Calculated properties

PtHfCa (P4/nmm) | r²SCAN (remark: metallic, and in good metals electrons carry most of the heat) | Pugh ratio (K/G) 2.63 | longitudinal sound velocity 3.50 km s⁻¹ | speed of sound (transverse waves) 1.76 km s⁻¹ | Debye sound velocity vD 1.97 km s⁻¹ | θ_Debye 200 K | amorphous limit of the lattice thermal conductivity 0.45 W/m·K
PtZr4C2 (Cmcm) | r²SCAN (remark: metallic, and in good metals electrons carry most of the heat) | Pugh ratio (K/G) 1.81 | longitudinal sound velocity 6.09 km s⁻¹ | speed of sound (transverse waves) 3.43 km s⁻¹ | Debye sound velocity vD 3.82 km s⁻¹ | θ_Debye 447 K | amorphous limit of the lattice thermal conductivity 1.1 W/m·K
Pd4Ti2ZrSb4 (Pm) | r²SCAN (remark: metallic, and in good metals electrons carry most of the heat) | Pugh ratio (K/G) 2.91 | longitudinal sound velocity 4.42 km s⁻¹ | speed of sound (transverse waves) 2.15 km s⁻¹ | Debye sound velocity vD 2.41 km s⁻¹ | θ_Debye 265 K | amorphous limit of the lattice thermal conductivity 0.66 W/m·K
MgGeN2 (I-42d) | r²SCAN | Pugh ratio (K/G) 1.88 | longitudinal sound velocity 7.95 km s⁻¹ | speed of sound (transverse waves) 4.44 km s⁻¹ | Debye sound velocity vD 4.94 km s⁻¹ | θ_Debye 647 K | amorphous limit of the lattice thermal conductivity 1.8 W/m·K
Zn2Li3SbO6 (C2/m) | r²SCAN | Pugh ratio (K/G) 1.90 | longitudinal sound velocity 6.07 km s⁻¹ | speed of sound (transverse waves) 3.38 km s⁻¹ | Debye sound velocity vD 3.76 km s⁻¹ | θ_Debye 527 K | amorphous limit of the lattice thermal conductivity 1.6 W/m·K; vs experiment: Debye temperature 515 K (polycrystal, calorimetric, relaxation calorimetry)
BaSrCuO4 (I4mm) | r²SCAN (remark: metallic, and in good metals electrons carry most of the heat) | Pugh ratio (K/G) 1.92 | longitudinal sound velocity 5.50 km s⁻¹ | speed of sound (transverse waves) 3.05 km s⁻¹ | Debye sound velocity vD 3.39 km s⁻¹ | θ_Debye 420 K | amorphous limit of the lattice thermal conductivity 1.1 W/m·K
CuRuNiSi (F-43m) | r²SCAN (remark: metallic, and in good metals electrons carry most of the heat) | Pugh ratio (K/G) 2.97 | longitudinal sound velocity 6.23 km s⁻¹ | speed of sound (transverse waves) 3.01 km s⁻¹ | Debye sound velocity vD 3.38 km s⁻¹ | θ_Debye 444 K | amorphous limit of the lattice thermal conductivity 1.3 W/m·K
Sm2ZrS5 (Pnma) | r²SCAN | Pugh ratio (K/G) 1.88 | longitudinal sound velocity 5.26 km s⁻¹ | speed of sound (transverse waves) 2.93 km s⁻¹ | Debye sound velocity vD 3.26 km s⁻¹ | θ_Debye 352 K | amorphous limit of the lattice thermal conductivity 0.81 W/m·K
FeDySi (P4/nmm) | r²SCAN (remark: metallic, and in good metals electrons carry most of the heat) | Pugh ratio (K/G) 1.92 | longitudinal sound velocity 4.61 km s⁻¹ | speed of sound (transverse waves) 2.55 km s⁻¹ | Debye sound velocity vD 2.84 km s⁻¹ | θ_Debye 323 K | amorphous limit of the lattice thermal conductivity 0.79 W/m·K
AlZnPt2Ca (I-4m2) | r²SCAN (remark: metallic, and in good metals electrons carry most of the heat) | Pugh ratio (K/G) 3.89 | longitudinal sound velocity 3.95 km s⁻¹ | speed of sound (transverse waves) 1.73 km s⁻¹ | Debye sound velocity vD 1.95 km s⁻¹ | θ_Debye 219 K | amorphous limit of the lattice thermal conductivity 0.59 W/m·K
Sc3CuAl3Sn2 (P-62m) | r²SCAN (remark: metallic, and in good metals electrons carry most of the heat) | Pugh ratio (K/G) 1.71 | longitudinal sound velocity 5.59 km s⁻¹ | speed of sound (transverse waves) 3.20 km s⁻¹ | Debye sound velocity vD 3.56 km s⁻¹ | θ_Debye 395 K | amorphous limit of the lattice thermal conductivity 0.93 W/m·K
AlZn5Au4 (C2/m) | r²SCAN (remark: metallic, and in good metals electrons carry most of the heat) | Pugh ratio (K/G) 6.81 | longitudinal sound velocity 3.44 km s⁻¹ | speed of sound (transverse waves) 1.21 km s⁻¹ | Debye sound velocity vD 1.37 km s⁻¹ | θ_Debye 164 K | amorphous limit of the lattice thermal conductivity 0.52 W/m·K